compound  symmetry  system  experiment  theory  remark  result
P4Se7Si  P-3m1, #164  -  -  rVV10  -  lowest optical phonon at the zone centre (negative if imaginary) -137.6 cm⁻¹
Fe2Au3Ge  P63/mmc  on the lattice of Fe2Cu3Ge  -  PBEsol+DMFT  -  largest lasting moment of a d shell in the paramagnet 2.122 μB; largest instantaneous moment of a d shell 2.456 μB
InGa5P2As4  Pm  +2.4% biaxial strain in the (001) plane  -  PBEsol  doubtful: the gap is so narrow that the bands may be inverted  hole mass (harmonic mean over directions) 0.210 m_e
CuNi2Te6  C2/m, #12  -  -  LDA  doubtful: it includes the strain energy of another functional's geometry  formation energy -0.11 eV per atom
lithium hexafluorotantalate  P4_2/mcm, #132  -  -  PBEsol  -  bulk modulus 32 GPa
K2PdHg2Cl8  C2/m  +3% biaxial strain in the (100) plane  -  PBEsol  -  volume 27.6 Å³ per atom
C22H2F10O2Se3  P-1, #2  -  -  MS1  doubtful: it includes the strain energy of another functional's geometry  formation energy -0.39 eV per atom
Zr2Ti2Fe2As3  Amm2  -  -  HSE06  -  calculated band gap 0.00 eV
FIN2Sr4  R-3m, #166  -  -  AM05  doubtful: it includes the strain energy of another functional's geometry  formation energy -1.77 eV per atom
AgMoRu5W  Amm2, #38  +1.6% (001) biaxial strain  -  PET-MAD-S 1.6 (machine-learned potential)  -  volume 14.5 Å³ per atom
La2AgAuO4  P-1  -1% uniaxial strain along [010]  -  PBEsol  -  calculated band gap 1.60 eV
Co4MnTi  F-43m, #216  -1.5% (001) biaxial strain  -  PBEsol  -  density of states within about 0.2 eV of the Fermi level 1.143 states/eV per atom; spin polarisation near the Fermi level -39.47 %; largest spin moment on one atom 3.291 μB; magnetocrystalline anisotropy (positive for an easy axis) -0.005 meV/atom; magnetocrystalline anisotropy per volume (positive for an easy axis) -0.072 MJ/m³; orbital moment of the most magnetic element 0.024 μB
IrMgMnPt  F-43m, #216  -  -  HSE06  not the ground state; without LO-TO splitting  highest zone-center phonon 316 cm⁻¹
AGS  P3m1, #156  -  AgGaS2 (I-42d): band gap = 2.6 eV  QSGW  -  calculated smallest direct gap 2.588 eV
B1 potassium bromide  -  under uniaxial strain of -1.5% in the [111] direction  unstrained KBr (Fm-3m): exciton binding energy = 0.7 eV; unstrained KBr (cubic, Fm-3m): refractive index = 1.559 (at 589 nm, 298 K)  G0W0+BSE  -  binding energy of the lowest direct exciton 0.801 eV; energy of the lowest bright exciton 6.537 eV; refractive index at 589 nm with excitons 1.670
Ag2CdHfSSe3  Amm2  -  -  PBEsol  doubtful  electron effective mass 0.62 electron masses
FeGaNNi2  P4/mmm, #123  -  -  PBEsol  -  bulk modulus 218 GPa
HfGeSeTe3  Cmc21  -  -  rev-vdW-DF2  -  electron effective mass 0.39 electron masses
Mg4O7Zn3  R-3m, #166  biaxially strained by -3% in the (0001) plane, cell otherwise fixed  -  r2SCAN  -  electron effective mass 0.39 electron masses
B3CFeMn3  Pm, #6  +1.6% (001) biaxial strain  -  PBEsol+DMFT  -  largest lasting moment of a d shell in the paramagnet 1.204 μB; largest instantaneous moment of a d shell 2.218 μB; mass enhancement of the quasiparticles 2.518
GaLu2N6Sc3  Pm, #6  -  -  r2SCAN  -  volume 11.8 Å³ per atom
C3H5ClN2Se  P2_1/c, #14  -  -  LDA  -  calculated smallest direct gap 3.699 eV
CdCl4Ge  C2/m, #12  -  -  r²SCAN+rVV10  -  lowest optical phonon at the zone centre (negative if imaginary) -72.30 cm⁻¹
VWNbS6  Cm  -  -  rev-vdW-DF2  -  formation energy -1.07 eV per atom
hexagonal tungsten silicide  -  under uniaxial strain of -1.6% in the [1-100] direction  unstrained WSi2 (I4/mmm): volume = 13.48 Å³/atom (diffraction)  PBEsol  -  volume 13.2 Å³ per atom
Ni5Pd4Pt  C2/m, #12  -  -  EAM (force field)  without LO-TO splitting  highest zone-center phonon 255 cm⁻¹
hexagonal Sb2Te  P-3m1, #164  -  -  OFR2  -  calculated band gap 0.00 eV
In2Se  P-3m1  -  -  PBEsol  -  elastic constant C33 61.83 GPa; elastic constant C44 26.74 GPa; Poisson's ratio (Hill average) 0.299; longitudinal speed of sound in a polycrystal 3.020 km/s; transverse speed of sound in a polycrystal 1.618 km/s; elastic Debye temperature 181.0 K
CdCu2S2Se2Si  Fmm2, #42  -  -  HSE06  -  volume 21.0 Å³ per atom
Cu4Al3  C2/m  -  -  PET-MAD-S 1.6 (machine-learned potential)  doubtful: it relaxed to a cell whose proportions differ from the given one's by over 8%  formation energy -0.15 eV per atom
PbSc4Te3  Pm-3m, #221  -  -  GAM  -  Poisson's ratio (Hill average) 0.311; longitudinal speed of sound in a polycrystal 3.752 km/s; transverse speed of sound in a polycrystal 1.964 km/s; elastic Debye temperature 218.9 K
CoFe3Pt2  P2/m, #10  -1.2% (010) biaxial strain  -  r2SCAN  -  density of states within about 0.2 eV of the Fermi level 0.403 states/eV per atom; spin polarisation near the Fermi level -40.42 %; largest spin moment on one atom 3.104 μB